First-principles data

When Al₄O₄TeSe (space group #65) is calculated with SevenNet-l3i5 (machine-learned potential) (remark: without LO-TO splitting), the ω_max(Γ) is 671 cm^-1.
When Mg2SSe (space group P3m1) (+2% uniaxial strain along [0001], other dimensions held) is calculated with PBEsol (remark: without LO-TO splitting), the ω_max(Γ) is 321 cm^-1.
When Cd₂SbTaAs₄ (space group #25) is calculated with PBEsol (remark: without LO-TO splitting), the ω_max(Γ) is 270 cm^-1.
When IrNi3Si8 (space group P4/mmm) is calculated with GFN1-xTB (tight binding) (remark: without LO-TO splitting), the ω_max(Γ) is 294 cm^-1.
We ran PBE on MoNa₂O₄ (space group #227) (+0.75% biaxial strain in the (111) plane) (remark: without LO-TO splitting) and found that its ω_max(Γ) is 867 cm^-1. In experiments on unstrained MoNa2O4 (cubic spinel, Fd-3m), the highest zone-centre phonon is 888 cm⁻¹ (powder, 300 K, Raman spectroscopy).
We ran MACE-MPA-0 (machine-learned potential) on AuAg₃SrSb₂ (space group #160) (remark: without LO-TO splitting) and found that its ω_max(Γ) is 126 cm^-1.
We ran LDA on SnSiO4 (space group Cmmm) (remark: without LO-TO splitting) and found that its ω_max(Γ) is 844 cm^-1.
We ran PBEsol+D3(BJ) on corundum-type In2O3 (space group R-3c) (+2% biaxial strain in the (0001) plane) (remark: without LO-TO splitting) and found that its ω_max(Γ) is 579 cm^-1. Measurements on In2O3 (R-3c) find a highest zone-centre phonon of 590 cm⁻¹ (the highest Raman-active mode, of Eg symmetry, at room temperature, by Raman scattering, on a powder).